First-principles data

| formula | space group | method | enthalpy of formation [eV/atom] | experimental value |
|---|---|---|---|---|
| MoI2 | Cmce | DFT (PBEsol) | -0.39 | formation enthalpy -105 kJ/mol |
| rock-salt YN | - | DFT (PBEsol) | -1.85 | formation enthalpy -71 kcal/mol (298 K) |
| cubic ZrW2O8 | P213 | HSE06, corrected for spin-orbit coupling | -2.51 | - |
| A15 Mo3Si | Pm-3n | r2SCAN+rVV10 | -0.34 | formation enthalpy -125.2 kJ/mol, or -0.3244 eV/atom (298 K, combustion calorimetry) |
| DyVO4 | I41/amd | vdW-DF2 | -3.39 | - |
| ThS | Fm-3m | DFT (r2SCAN) | -2.04 | formation enthalpy -399.6 kJ/mol (298 K) |
| Ru2Ge3 | P-4c2 | r2SCAN+rVV10 | -0.34 | - |
| Sr-åkermanite (Sr2MgSi2O7) | P-421m | BLYP | -3.12 | formation enthalpy -921.74 kcal/mol (298 K) |
| chalcopyrite CdGeP2 | I-42d | LAK | -0.22 | formation enthalpy -97.2 kJ/mol |
| GdIn3 | Pm-3m | HSE06+D3 | -0.58 | - |
| B2 RuGa | Pm-3m | DFT (r2SCAN) | -0.33 | formation enthalpy -70.8 kJ/mol, or -0.367 eV per atom (give or take 0.024, by direct synthesis calorimetry) |
| rock-salt EuSe | - | AM05 | -2.04 | formation enthalpy -392.4 kJ/mol (rock-salt, 298 K) |
| chalcopyrite CdSiP2 | - | PBE0 | -0.28 | formation enthalpy -108.8 kJ/mol |
| TaPt3 | P21/m | optB86b-vdW | -0.73 | - |
| GdVO4 | I41/amd | rVV10 | -3.20 | - |
| rutile-type FeF2 | - | DFT (r2SCAN) | -2.38 | formation enthalpy -711.3 kJ/mol (298 K) |